Simulation summary

Calculations on monoclinic Ag4 Hf2 S1 Se5 (Pm, no. 6) with HSEsol yield a calculated lowest direct band-gap energy E$_{dir}$ of 1.540 eV and a median optical transition energy of 4.506 eV. Calculations on orthorhombic Ga1 Sc3 (Immm, no. 71) with HSE06 (remark: doubtful: it includes the strain energy of another functional's geometry) yield a heat of formation of -0.39 eV atom⁻¹. Calculations on SeO2 (Pmc21) (-2% biaxial strain in the (010) plane) with HSE06+BSE yield a median optical transition energy of 7.200 eV. With r2SCAN, we obtain for MnIr4Ge6 (I-42m) (remark: not the ground state) a mean atomic volume of 17.2 Å^3/atom. With GW (G0W0@r²SCAN), we obtain for wolframite-type ScNbO$_4$ (P2/c, no. 13) a calculated E$_{gap}$ of 5.27 eV. In the lab, it shows a band gap of 4.8 eV (monoclinic wolframite-type, powder, UV-vis diffuse reflectance). With PBEsol+DMFT, we obtain for rhombohedral O2 Si1 V1 (R$\bar{3}$m, no. 166) a largest long-lived d-shell local moment in the paramagnetic state of 0.686 μB, a maximum short-time (τ = 0) d-shell moment of 1.840 μB and a quasiparticle mass renormalisation of 1.840. With evGW0@r²SCAN, we obtain for trigonal Br6 Ca1 La1 Na1 (P3, no. 143) a calculated lowest direct band-gap energy E$_{dir}$ of 6.736 eV. Calculations on In3Al2B3P8 (P222) (+1% biaxial strain in the (010) plane) with HSE06 yield a calculated E$_{gap}$ of 1.32 eV.